crystal & symmetry & system & method & remark & result & measured \\
\hline
Rb2CsScF6 & I4/m & - & r²SCAN & doubtful & directionally averaged hole effective mass (harmonic mean) 3.573 m0 & - \\
BaSrRu$_2$O$_6$ & Amm2 & - & GGA-PBEsol & - & D(E) averaged from about 0.2 eV below to about 0.2 eV above E$_F$ 0.608 states/eV per atom & - \\
Mn$_3$Co$_5$ & Im$\bar{3}$m & - & PET-OMat-S (machine-learned potential) & - & lowest zone-center optical phonon frequency (negative if imaginary) 158.3 1/cm & - \\
KMgP & P4/nmm & biaxially strained by -4.5% in the (110) plane & r²SCAN & - & total energy per atom referenced to zero strain 28.46 meV/atom; mean in-plane normal stress in the tension-positive convention -4.506 GPa & - \\
magnesium germanium nitride & P3m1 & +1.5% axial strain in the [0001] direction & r²SCAN & - & volume per atom 12 Å3/atom & - \\
FeNbSe$_4$ & P$\bar{6}$m2 & - & rev-vdW-DF2 & - & net magnetic moment μ 0.2 μB/atom & - \\
GdAu$_3$Ge & P4/nmm & - & PBE+U & - & volume per atom 21 Å3/atom & - \\
Mn2NH & R-3m & on the lattice of Mn2NF & HSEsol & - & net magnetic moment μ 2.4 μB/atom & - \\
Sn2GeSi7 & Imm2 & +1.5% shear strain between [001] and [100] & GFN1-xTB (tight binding) & - & total energy per atom referenced to zero strain 0.610 meV/atom; shear stress component 0.554 GPa & - \\
Hf$_3$SnS$_8$ & P2/m & - & WC & doubtful & m$_e$* 0.39 m0 & - \\
InGaO$_3$ & R$\bar{3}$ & - & r²SCAN & - & volume per atom 11 Å3/atom & InGaO3 (P63/mmc): volume 11.42 Å³/atom (diffraction) \\
zinc-blende aluminum arsenide & F$\bar{4}$3m & (110) biaxial strain, ε$_∥$ = +1.6%, ε$_⊥$ = 0 & GLLB-SC & - & calculated band gap E$_g$ 2.5 eV & unstrained AlAs (cubic, F-43m): band gap 2.16 eV (indirect) \\
GeSi2O6 & C222 & +2.4% biaxial strain in the (100) plane & GGA-PBEsol & - & m$_e$* 0.53 m0 & - \\
HgZnSSe & R3m & +1% biaxial strain in the (0001) plane & PET-OMAD-S (machine-learned potential) & - & total energy per atom referenced to zero strain 1.404 meV/atom; mean in-plane normal stress in the tension-positive convention 0.950 GPa & - \\
Sn$_2$HfTiO$_6$ & I4mm & in the Ge$_2$HfTiO$_6$ lattice & GGA-PBEsol & without LO-TO splitting & maximum zone-center phonon frequency (no LO-TO splitting) 830 1/cm & - \\
PrRu3B2 & P6/mmm & -1% biaxial strain in the (0001) plane & SevenNet-0 (machine-learned potential) & - & volume per atom 14 Å3/atom & unstrained PrRu3B2 (P6/mmm): volume 13.32 Å³/atom (diffraction) \\
Hf8C5 & R-3m & - & r²SCAN & - & ΔH$_f$ -0.9 eV/atom & - \\
MnFeCl$_4$ & - & ultrathin sheet & r²SCAN & - & net magnetic moment μ 1.5 μB/atom & - \\
AlCu & R-3m & - & GGA-PBE & - & basal-plane resistivity scaling figure of merit (ρ$_{0λ}$) 6.748 10⁻¹⁶ Ω m²; c-axis resistivity scaling figure of merit (ρ$_{0λ}$) 9.809 10⁻¹⁶ Ω m² & - \\
nickel(II) fluoride & P4$_2$/mnm & in the VF$_2$ lattice & HSE & - & net magnetic moment μ 0.7 μB/atom & - \\
ZrTa$_3$Si$_2$ & Pmc2$_1$ & - & r²SCAN & - & D(E) averaged from about 0.4 eV below to about 0.4 eV above E$_F$ 0.540 states/eV per atom & - \\
gamma-silver iodide & - & (001) biaxial strain, ε$_∥$ = +3%, ε$_⊥$ = 0 & HSE & - & calculated band gap E$_g$ 2.5 eV & unstrained AgI (zincblende, F-43m): band gap 2.8 eV \\
c-boron nitride & - & - & r²SCAN+D3(BJ) & - & calculated band gap E$_g$ 5.0 eV & band gap 6.4 eV (zincblende, 300 K) \\
Mo$_2$SSe$_3$ & P3m1 & (0001) biaxial strain, ε$_∥$ = +2%, ε$_⊥$ = 0 & r²SCAN+D3(BJ) & - & m$_e$* 0.63 m0 & - \\
CaCu5-type lanthanum pentanickel & P6/mmm & - & WC & - & D(E) averaged from about 0.2 eV below to about 0.2 eV above E$_F$ 1.172 states/eV per atom & - \\
Cd$_2$ZnS$_3$ & I$\bar{4}$m2 & +3% axial strain in the [100] direction & LDA & - & m$_e$* 0.14 m0 & - \\
AgAuS & Cmcm & - & GGA-PBE & - & m$_e$* 0.12 m0 & - \\
Ge$_3$C & Pmn2$_1$ & in the Si$_3$C lattice & GGA-PBE & - & D(E) averaged from about 0.2 eV below to about 0.2 eV above E$_F$ 0.102 states/eV per atom & - \\
tetragonal hafnia & - & +1% axial strain in the [001] direction & GGA-PBE & - & volume per atom 11 Å3/atom & unstrained HfO2 (P21/c): volume 11.53 Å³/atom (diffraction) \\
Ga$_5$AlP$_6$ & C222 & biaxially strained by +2.4% in the (001) plane & GLLB-SC & - & m$_e$* 0.32 m0 & - \\
Co$_4$SiGe$_3$ & R3 & - & r²SCAN & - & lowest zone-center optical phonon frequency (negative if imaginary) 156.3 1/cm & - \\
YSc$_4$N$_5$ & Immm & biaxially strained by -0.8% in the (001) plane & PET-OMAD-S+D3(BJ) (machine-learned potential) & - & volume per atom 11 Å3/atom & - \\